Calculated properties

hexagonal intermetallic NiAg$_{3}$ (P-6m2, #187) by PBE (remark: doubtful: it includes the strain energy of another functional's geometry) → E$_{f}$ 0.19 eV/atom
tetragonal intermetallic PtRuAgAl (I-4m2, #119), keeping the TiRuAgAl lattice by PBEsol (remark: doubtful) → largest local spin magnetic moment μ$_{spin}$ 0.000 μB
YScTa2O8 (P2) by HSE06 → computed band-gap energy 5.87 eV
AlB2-type VB2 (P6/mmm) by PET-OMAD-S (machine-learned potential) → average volume per atom 7.7 Å^3/atom [measured: volume 7.82 Å³/atom (diffraction)]
tetragonal intermetallic NbTiMo (I4mm, #107) by r2SCAN → lowest zone-centre optic mode frequency (negative when imaginary) 127.9 1/cm
cubic ScP (scandium phosphide) (Fm-3m, #225), keeping the ScAs lattice by PBEsol → D(E) averaged from about 0.2 eV below to about 0.2 eV above E$_{F}$ 0.131 states/eV per atom
trigonal GaBP$_{2}$ (P3m1, #156) by PET-OMAD-S (machine-learned potential) → average volume per atom 15.5 Å^3/atom
C15 Pt$_{2}$La by PBEsol → D(E) averaged from about 0.2 eV below to about 0.2 eV above E$_{F}$ 0.365 states/eV per atom, Voigt–Reuss–Hill shear modulus 72.59 GPa, modulus of elasticity (Hill average) 190.0 GPa, elastic stiffness constant C$_{11}$ 240.2 GPa, elastic stiffness constant C$_{12}$ 127.9 GPa, elastic stiffness constant C$_{44}$ 86.22 GPa
antifluorite Rb2S (Fm-3m), -1.6% biaxial strain in the (001) plane by PBE+D3(BJ) → electron effective mass 0.34 m_0
tetragonal Zn$_{2}$TeSe (P-4m2, #115) by PBEsol+D3(BJ) → average volume per atom 24.9 Å^3/atom
beta-H$_{2}$CdO$_{2}$, (0001)-plane biaxial strain: -1.6% by GW (G0W0@PBE) → computed band-gap energy 3.43 eV [measured: H2CdO2 (P-3m1): band gap 4.45 eV (nanostructure, 40 nm, optical absorption)]
rock salt NaF (Fm-3m, #225), -2% axial strain in the [110] direction by PBE → direction-averaged hole mass m$_{h}$ (harmonic mean) 2.447 m_0, energy difference ΔE with respect to the unstrained lattice 1.119 meV/atom, uniaxial stress σ (positive in tension) -1.458 GPa